DFT results

Crystal	Space group	System	Theory	Remark	Result	observed
CuAu-ordered GaInP2	-	-	LDA	-	theoretical minimum direct energy gap 0.925 eV	GaInP2 (alloy, F-43m): band gap 1.9 eV (295 K)
SbTaBi2F2	P-6m2	-	optB88-vdW	-	N(E) within ~0.2 eV of E_F 0.408 states/eV per atom	-
2H-ZnSe	-	-0.75% biaxial strain parallel to (0001)	PBEsol	doubtful	low-frequency dielectric constant 9.9	unstrained ZnSe (zincblende, F-43m): static permittivity 9.2
W4Se3Te5	#156	-	LDA	doubtful: it includes the strain energy of another functional's geometry	enthalpy of formation -0.26 eV atom⁻¹	-
HAlO2	#62	fixed HGaO2 cell	rSCAN	-	theoretical minimum direct energy gap 5.246 eV	-
SrLuAl4Ge4 (strontium lutetium aluminum germanide)	#10	-	PBE	-	theoretical bandgap 0.00 eV	-
BiSbSe3	-	nanosheet, ε_biax = +1.5% in plane	r²SCAN+D4	doubtful	electron affinity χ 5.21 eV	-
GeSc2Te4	#66	-	PBE0	-	theoretical bandgap 1.49 eV	-
GaP (gallium phosphide)	#186	at 10 gigapascals	r²SCAN+D4	-	volume 18.3 Å³ per atom	GaP (F-43m) at ambient pressure: volume 20.24 Å³/atom (diffraction)
BaPbZr2O6 (barium lead zirconium oxide)	#38	at 12 gigapascals	r²SCAN	-	lattice parameter a 8.178 Å; b lattice parameter 5.796 Å; lattice constant c 5.827 Å; mass density 7.490 g cm⁻³; avg. NN distance r_NN 2.139 Å; relative volume change -6.624 %	-
SnHfSi2O8	Imm2	-0.8% biaxial strain in the (001) plane	r²SCAN	-	reciprocal of the direction-averaged inverse hole effective mass 1.563 m_e; strain energy per atom 1.819 meV per atom; average in-plane stress (σ_xx + σ_yy)/2 (tensile > 0) -3.217 GPa	-
WGeSi	#8	+2.4% axial strain in the [100] direction	SevenNet-l3i5 (machine-learned potential)	-	volume 14.6 Å³ per atom	-
Co2Ni3Si10 (cobalt nickel silicide)	#71	-	PET-OMat-S (machine-learned potential)	-	enthalpy of formation -0.42 eV atom⁻¹	-
SnGeO4	#14	+3% biaxial strain parallel to (001)	HSE06@PBE	-	theoretical minimum direct energy gap 2.170 eV	-
HfZr2N3	P-3m1	-	PET-OMat-S (machine-learned potential)	-	enthalpy of formation -1.77 eV atom⁻¹	-
Cu7Zn intermetallic	#10	-	PBE	-	total DOS at the Fermi energy 0.284 states/eV per atom	-